DFT results

DD-PBE0 predicts that BeCdO2 in I-42d (+2% uniaxial strain along [100], other dimensions held) has a calculated smallest direct gap of 3.211 eV.
HSE gives rock-salt ZnO in Fm-3m (-1.5% uniaxial strain along [111], other dimensions held) a calculated smallest direct gap of 4.028 eV. Experimentally, unstrained ZnO (wurtzite, P63mc) has a band gap of 3.2 eV.
HSE predicts that MgCN2 in R-3m (-2% uniaxial strain along [11-20]) has a calculated smallest direct gap of 5.961 eV.
PBEsol0 gives Ba4RhAsBrCl in P2/m (+1% uniaxial strain along [010]) a calculated smallest direct gap of 2.071 eV.
HSE gives Al4InNPAs3 in Cm a calculated smallest direct gap of 1.464 eV and a hole mass (harmonic mean over directions) of 0.387 m_e.
DD-RSH-CAM gives scheelite-type strontium molybdate in I4_1/a (+1.5% biaxial strain in the (100) plane) a calculated smallest direct gap of 7.075 eV.
DFT-LDA predicts that CaIn2SnO6 in R3 (+1.5% biaxial strain in the (10-10) plane) has a calculated smallest direct gap of 1.706 eV.
DD-PBE0 gives CsGaS2 in R-3m a calculated smallest direct gap of 2.943 eV.
HSE gives Pt2SeS in Fmmm (-1.5% uniaxial strain along [100]) a calculated smallest direct gap of 1.429 eV, an energy relative to the unstrained cell of 2.109 meV/atom and a uniaxial stress, positive in tension of -2.234 GPa.
r²SCAN gives magnesium oxide a calculated smallest direct gap of 5.684 eV. Experiment gives MgO (Fm-3m) a band gap of 7.7 eV (direct, optical).
r2SCAN+D3(BJ) predicts that HfSnS4 in P3m1 (-0.75% biaxial strain in the (0001) plane) has a calculated smallest direct gap of 2.106 eV.
r²SCAN predicts that Ba3BrCl5 in Amm2 has a calculated smallest direct gap of 4.982 eV.
HSE12s gives Hf3N4 in C2/m (-0.75% biaxial strain in the (001) plane) a calculated smallest direct gap of 1.973 eV. In the lab, unstrained Hf3N4 (cubic Th3P4 type, I-43d) shows a band gap of 1.8 eV (nearly direct; spectroscopy combined with theory, soft X-ray spectroscopy).
ωB97X gives Na2CuAg3Cl6 in C2 (-3.6% biaxial strain in the (100) plane) a calculated smallest direct gap of 7.446 eV.
PBEsol+D3(BJ)+SOC gives RbAg3Te2 in P-3m1 (+0.8% biaxial strain in the (0001) plane) a calculated smallest direct gap of 1.744 eV.
DD-r2SCANH gives 3R-gallium selenide a calculated smallest direct gap of 2.229 eV. In the lab, it shows a band gap of 2.0 eV.
evGW0@r2SCAN gives B7N4P3 in I-4m2 a calculated smallest direct gap of 1.748 eV.
r²SCAN gives Ga4Al3PAs6 in R3m (+1.5% uniaxial strain along [0001]) a calculated smallest direct gap of 1.334 eV.
HSE predicts that VMnFeSn in F-43m (remark: doubtful) has a calculated smallest direct gap of 1.537 eV.
evGW0@r2SCAN gives KInCl3 in R3 (+1% biaxial strain in the (0001) plane, other dimensions held) a calculated smallest direct gap of 5.075 eV.
HSE predicts that Na2In2OSe3 in C2 (on the lattice of Na2Ga2OSe3) has a calculated smallest direct gap of 2.342 eV.
HSE gives Cs2Be2PAs in P-6m2 a calculated smallest direct gap of 1.405 eV.
revPBE0 gives ScGaN2 in R-3m (+2.4% uniaxial strain along [11-20]) a calculated smallest direct gap of 4.701 eV.
vdW-DF3-opt2 predicts that bismuth oxyselenide in Immm has a calculated smallest direct gap of 1.149 eV.